DFT results

In experiments on GaAs (P63mc), the highest zone-centre phonon is 267 cm⁻¹ (nanostructure, Raman scattering at room temperature). Within GFN1-xTB (tight binding), wurtzite GaAs (P63mc) (+4.5% shear strain between [0001] and [11-20]) (remark: without LO-TO splitting) is found to have a highest phonon wavenumber at q = 0 (without LO–TO splitting) of 217 cm-1.

rhombohedral GaPd2La (R-3m) (with the lattice vectors of LaNi2Ga) was studied in r2SCAN meta-GGA (remark: without LO-TO splitting), where its highest phonon wavenumber at q = 0 (without LO–TO splitting) equals 251 cm-1.

RbAgCaH4 (I4mm) was studied in DFT (PBEsol) (remark: without LO-TO splitting), where its highest phonon wavenumber at q = 0 (without LO–TO splitting) equals 1486 cm-1.

Within PET-OMAD-S (machine-learned potential), SbInTe2 (R-3m) (remark: without LO-TO splitting) is found to have a highest phonon wavenumber at q = 0 (without LO–TO splitting) of 128 cm-1.

Within DFT (PBEsol), tetragonal SnGeSi4 (I-4m2) (+3.6% [110]/[001] shear strain) (remark: without LO-TO splitting) is found to have a highest phonon wavenumber at q = 0 (without LO–TO splitting) of 463 cm-1.

Within PET-OMat-S (machine-learned potential), rhombohedral ZnHg2Cd2Se5 (R3m) (remark: without LO-TO splitting) is found to have a highest phonon wavenumber at q = 0 (without LO–TO splitting) of 203 cm-1.

MgZrZn (P4/nmm) was studied in r2SCAN meta-GGA (remark: without LO-TO splitting), where its highest phonon wavenumber at q = 0 (without LO–TO splitting) equals 243 cm-1.

Within HSE06 hybrid DFT, trigonal GaB3As3P (P3m1) (remark: without LO-TO splitting) is found to have a highest phonon wavenumber at q = 0 (without LO–TO splitting) of 738 cm-1.

rhombohedral Mo2N (R-3m) (at 8 GPa) was studied in HSE06 hybrid DFT (remark: without LO-TO splitting), where its highest phonon wavenumber at q = 0 (without LO–TO splitting) equals 689 cm-1.

monoclinic Pb2Tl2S3 (C2/m) (under biaxial strain of -2% in the (001) plane) was studied in rVV10 (remark: without LO-TO splitting), where its highest phonon wavenumber at q = 0 (without LO–TO splitting) equals 240 cm-1.

rhombohedral ZnMg4Se5 (R3m) (+1.5% strain applied along the [1-100] axis) was studied in DFT (PBEsol) (remark: without LO-TO splitting), where its highest phonon wavenumber at q = 0 (without LO–TO splitting) equals 326 cm-1.

hcp Hf (P63/mmc) (-0.5% biaxial strain in the (10-10) plane) was studied in HSEsol (remark: without LO-TO splitting), where its highest phonon wavenumber at q = 0 (without LO–TO splitting) equals 97 cm-1.

triclinic RuLaBa2O6 (P-1) was studied in HSE06 hybrid DFT (remark: not the ground state; without LO-TO splitting), where its highest phonon wavenumber at q = 0 (without LO–TO splitting) equals 759 cm-1.

Within r2SCAN meta-GGA, cubic ZrTe2 (Fd-3m) (remark: without LO-TO splitting) is found to have a highest phonon wavenumber at q = 0 (without LO–TO splitting) of 209 cm-1.

As measured, ZnGeP2 (I-42d) has a highest zone-centre phonon of 399 cm⁻¹ (optical phonon spectroscopy). chalcopyrite-type ZnGeP2 was studied in HSEsol+SOC (remark: without LO-TO splitting), where its highest phonon wavenumber at q = 0 (without LO–TO splitting) equals 410 cm-1.

triclinic AlScZnSe3Te (P1) (with the lattice vectors of ZnGaAlSe3Te) was studied in DFT (PBEsol) (remark: without LO-TO splitting), where its highest phonon wavenumber at q = 0 (without LO–TO splitting) equals 360 cm-1.

Within r2SCAN meta-GGA, tetragonal Zn6SeTe5 (P-4m2) (remark: without LO-TO splitting) is found to have a highest phonon wavenumber at q = 0 (without LO–TO splitting) of 210 cm-1.

cubic SnCuIn (F-43m) was studied in HSEsol (remark: without LO-TO splitting), where its highest phonon wavenumber at q = 0 (without LO–TO splitting) equals 150 cm-1.

Within MACE-MPA-0 (machine-learned potential), orthorhombic HfSi2GeO8 (Cmm2) (remark: without LO-TO splitting) is found to have a highest phonon wavenumber at q = 0 (without LO–TO splitting) of 894 cm-1.

Within vdW-DF3-opt2, hexagonal TiTe2 (P63/mmc) (remark: without LO-TO splitting) is found to have a highest phonon wavenumber at q = 0 (without LO–TO splitting) of 269 cm-1.

Experimentally, MoSe2 (monolayer, P63/mmc) has a highest zone-centre phonon of 355.1 cm⁻¹ (monolayer, 4 K, near-resonant Raman). Within rev-vdW-DF2, 3R-MoSe2 (R3m) (-1.6% uniaxial strain along [0001]) (remark: without LO-TO splitting) is found to have a highest phonon wavenumber at q = 0 (without LO–TO splitting) of 341 cm-1.

Within MACE-MPA-0 (machine-learned potential), trigonal Ru3P2 (P-3m1) (remark: without LO-TO splitting) is found to have a highest phonon wavenumber at q = 0 (without LO–TO splitting) of 372 cm-1.

Within DFT (PBEsol), Cu10InSn (C2/m) (-1.6% biaxial strain in the (010) plane) (remark: without LO-TO splitting) is found to have a highest phonon wavenumber at q = 0 (without LO–TO splitting) of 250 cm-1.

CdHgZn2Te4 (Cm) (-1% uniaxial strain along [100]) was studied in r2SCAN meta-GGA (remark: without LO-TO splitting), where its highest phonon wavenumber at q = 0 (without LO–TO splitting) equals 178 cm-1.

Within DFT (PBEsol), GaNbO4 (I-4) (remark: without LO-TO splitting) is found to have a highest phonon wavenumber at q = 0 (without LO–TO splitting) of 1013 cm-1.

tetragonal SnHg2GeP4 (I-4) was studied in r2SCAN meta-GGA (remark: without LO-TO splitting), where its highest phonon wavenumber at q = 0 (without LO–TO splitting) equals 364 cm-1.

χ-Co3W (under biaxial strain of -3% in the (10-10) plane) was studied in DFT (PBEsol) (remark: without LO-TO splitting), where its highest phonon wavenumber at q = 0 (without LO–TO splitting) equals 354 cm-1.

monoclinic Sr4CaSe3S2 (Cm) was studied in r2SCAN meta-GGA (remark: without LO-TO splitting), where its highest phonon wavenumber at q = 0 (without LO–TO splitting) equals 229 cm-1.

Within GFN1-xTB (tight binding), rhombohedral HgPb3Se3Te (R3m) (remark: without LO-TO splitting) is found to have a highest phonon wavenumber at q = 0 (without LO–TO splitting) of 195 cm-1.

Within PET-OMAD-S (machine-learned potential), SnSi5C6 (P3m1) (remark: without LO-TO splitting) is found to have a highest phonon wavenumber at q = 0 (without LO–TO splitting) of 903 cm-1.

Within SevenNet-0+D3(BJ) (machine-learned potential), Sr2CAs2ClBr (Cm) (-1% uniaxial strain along [010]) (remark: doubtful: it relaxed to a cell whose proportions differ from the given one's by over 8%; without LO-TO splitting) is found to have a highest phonon wavenumber at q = 0 (without LO–TO splitting) of 1058 cm-1.

Within PET-OMAD-S (machine-learned potential), tetragonal AgZnCaSi2 (I-4m2) (remark: without LO-TO splitting) is found to have a highest phonon wavenumber at q = 0 (without LO–TO splitting) of 474 cm-1.